GeSi5N8 (I-4)
functional: DFT-HSE06
calculated lowest direct bandgap: 5.266 eV

Fe3NiB4 (Pmn21)
functional: SCAN
magnetization M: 0.5 μ_B/atom

Al1 B2 N3 (C2/m)
functional: GLLB-SC
calculated E$_{gap}$: 5.3 eV

VNbO4 (Cmmm)
functional: PET-OMat-S (machine-learned potential)
mean atomic volume: 12 Å³ per atom

1T-titanium diselenide, (0001) biaxial strain, ε = -2.4%
functional: r2SCAN+rVV10
near-Fermi-level density of states (DOS, window half-width ≈ 0.2 eV): 0.234 states/eV per atom
⟨v$_F$⟩: 4.133 10⁵ m/s
elastic strain energy: 12.95 meV per atom
average in-plane normal stress (+ tensile, − compressive): -3.684 GPa

ordered GaP$_{0.2}$Sb$_{0.8}$ (R3m)
functional: PET-OMat-S (machine-learned potential)
remark: without LO-TO splitting
top zone-centre optical mode: 325 cm-1

lithium manganese oxide (Li$_3$Mn$_6$O$_{13}$) (C2/m)
functional: PBE+U
mean atomic volume: 11 Å³ per atom

ordered Mg$_{0.375}$Zn$_{0.625}$S (Pm)
functional: DFT (LDA)
mean atomic volume: 20 Å³ per atom

magnesium zinc oxide (Mg$_5$Zn$_2$O$_7$) (C2/m)
functional: r2SCAN+D4
directionally averaged hole effective mass (harmonic mean): 2.091 m_e

B4 Er1 Fe3 O12 (R32)
functional: PBE+U
remark: 4f levels left out
calculated gap between occupied and unoccupied bands at the sampled k-points (may overestimate the band gap, reported as 0 below 0.1 eV): 2.48 eV

Hf2 S7 Se1 Zr2 (Cm)
functional: DFT-PBEsol
remark: doubtful: the gap is so narrow that the bands may be inverted
directionally averaged hole effective mass (harmonic mean): 0.342 m_e

C2 Hf1 Si1 (R3m), (0001) biaxial strain, ε = +1%
functional: DFT-PBEsol
mean atomic volume: 13 Å³ per atom

Ti3Ta3C4Si2 (P3m1), +1.6% biaxial strain in the (0001) plane
functional: DFT-PBE
mean atomic volume: 13 Å³ per atom

lead tin niobium oxide (Pb$_2$SnNbO$_6$) (P4/mmm), at 5 gigapascals
functional: AM05
near-Fermi-level density of states (DOS, window half-width ≈ 0.2 eV): 0.337 states/eV per atom

Cd2Mg2S3Te (P3m1)
functional: MACE-MPA-0 (machine-learned potential)
softest optical mode frequency at q = 0 (negative if unstable): 28.23 cm-1

beryllium cadmium zinc telluride (BeCd$_4$Zn$_3$Te$_8$) (Pm), (100) biaxial strain, ε = +2%
functional: DFT (LDA)
directionally averaged hole effective mass (harmonic mean): 0.232 m_e
elastic strain energy: 6.093 meV per atom
average in-plane normal stress (+ tensile, − compressive): 1.650 GPa

B4 zinc(II) oxide
functional: WC
calculated E$_{gap}$: 0.9 eV
measured: band gap = 3.3 eV (298 K)

MgO (Fm-3m), -1.6% uniaxial strain along [111]
functional: DFT (LDA)
mean atomic volume: 9 Å³ per atom
measured: unstrained MgO (Fm-3m): volume = 9.35 Å³/atom (300 K, diffraction)

FeB-type titanium monosilicide (Pnma)
functional: DFT-r2SCAN
remark: doubtful: it includes the strain energy of another functional's geometry
heat of formation: -0.8 eV atom⁻¹
measured: formation enthalpy = -39.2 kcal/mol, or -0.85 eV/atom (298 K)

tantalum niobium molybdenum carbide (Ta$_2$Nb$_2$Mo$_2$C$_3$) (C2/m), (001) biaxial strain, ε = +3%
functional: MACE-MPA-0 (machine-learned potential)
elastic strain energy: 31.28 meV per atom
average in-plane normal stress (+ tensile, − compressive): 11.56 GPa

Th3Ge2 (P4/mbm), -1.5% biaxial strain in the (001) plane
functional: DFT-r2SCAN
near-Fermi-level density of states (DOS, window half-width ≈ 0.2 eV): 0.834 states/eV per atom
elastic strain energy: 5.443 meV per atom
average in-plane normal stress (+ tensile, − compressive): -2.241 GPa

GaAlN2 (P3m1), -2.4% biaxial strain in the (11-20) plane, other dimensions held
functional: DFT-PBE
ε(0): 9

4H-germanium
functional: Tersoff (force field)
G$_H$: 58.07 GPa
Young's modulus E in the Hill approximation: 138.8 GPa
C11: 156.7 GPa
C12: 39.45 GPa
C13: 31.26 GPa
C33: 164.9 GPa
measured: Ge (Fd-3m): shear modulus = 54.8 GPa, Young's modulus = 130 GPa

shandite-type Ni$_3$Sn$_2$S$_2$
functional: DFT-PBEsol
mean atomic volume: 16 Å³ per atom
measured: volume = 16.19 Å³/atom (diffraction)